Calculated properties

| compound | symmetry | theory | remark | calculated band gap [eV] | expt. |
|---|---|---|---|---|---|
| As1 Ga1 Ge2 | R3m, rhombohedral | HSE06 | - | 0.9 | - |
| Co3 Cu1 N1 | Pm$\bar{3}$m, cubic | GGA-PBE | - | 0.0 | - |
| Ba2 Ge1 | Pnma, orthorhombic | HSE06 | - | 0.3 | - |
| Ag2AlBS4 | P2221 | an optimally tuned hybrid with spin-orbit coupling | - | 3.5 | - |
| YbNiSn | Pnma | r²SCAN | - | 0.0 | band gap = 0 eV (a metal, no gap) |
| Cl4 H2 Zn3 | P4$_2$/m, tetragonal | r²SCAN | - | 4.0 | - |
| tetragonal BiOI | P4/nmm | an optimally tuned hybrid with spin-orbit coupling | - | 2.3 | band gap = 1.7 eV (matlockite, approximate value) |
| Ag2TiSe3 | Cmm2 | HSE06+D3 | - | 0.0 | - |
| Sn2SbS2I3 | Cmc21 | HSE06 | - | 1.4 | Sn2SbS2I3 (Cmcm): band gap = 1.5 eV (photoconductivity) |
| Cs3ThCl7 | R-3m | r²SCAN+rVV10 | - | 3.8 | - |
| Na1 Nb1 O6 W1 | R3, rhombohedral | DD-r²SCANH with spin-orbit coupling | - | 6.5 | - |
| Fe2 H6 N2 O3 | R32, rhombohedral | r²SCAN | - | 2.6 | - |
| sodium hydrogen fluoride (NaHF$_2$) | P6$_3$/mmc, hexagonal | HSE06 | - | 8.0 | - |
| Al1 Ho1 Ir1 | Pnma, orthorhombic | GGA-PBE | 4f levels left out | 0.0 | - |
| O5 Y2 Zr1 | Cmc2$_1$, orthorhombic | HSE06 | - | 6.2 | - |
| Re2BeSi3 | P4mm | r²SCAN | - | 0.0 | - |
| Bi2 Cu1 Mn1 O6 | P1, triclinic | r²SCAN | - | 0.3 | - |
| NaTlTeSe2 | Cmc21 | r²SCAN+rVV10 | - | 0.6 | - |
| Ba1 F6 Li2 Pb1 | Fm$\bar{3}$m, cubic | HSE06 | - | 6.6 | - |
| Cu1 Hf1 K1 Se3 | Cmcm, orthorhombic | HSE06 | - | 1.2 | Cu1 Hf1 K1 Se3 (P21/m): band gap = 1.3 eV (powder, diffuse reflectance) |
| La2 O4 S1 Ti1 | P4/nmm, tetragonal | r²SCANh | - | 2.3 | - |
| Cs4AuCl3 | Pm-3m | HSE06 | - | 3.5 | - |
| cubic Ag2O | Pn-3m | HSE06 | - | 1.2 | band gap = 1.2 eV (approximate value) |
| tetragonal KBiTi$_2$O$_6$ | P4mm, tetragonal | HSE06 | - | 3.4 | K0.5Bi0.5TiO3 (alloy, P4mm): optical gap = 3.01 eV (ceramic, direct, UV-visible) |
| Hg1 Pr1 Te3 Tl1 | Pnma, orthorhombic | HSE06 | 4f levels left out | 1.6 | - |
| B4 W1 Y1 | Cmmm, orthorhombic | GGA-PBE | - | 0.0 | - |
| Se4 Tl3 V1 | I$\bar{4}$3m, cubic | r²SCAN+rVV10 | - | 1.8 | - |
| K1 Li1 Pt1 Se3 | C2/m, monoclinic | vdW-DF-cx | - | 0.3 | - |
| Ba1 Ge2 Li2 Mg2 | R$\bar{3}$m, rhombohedral | HSE06 | - | 0.0 | - |
| BaGaGeH | P3m1 | HSE06 | - | 0.8 | - |
| Cu1 K1 S1 | P6$_3$/mmc, hexagonal | HSE06 | - | 1.7 | - |
| SrCo2TeO6 | R3 | r²SCAN+U | - | 2.1 | - |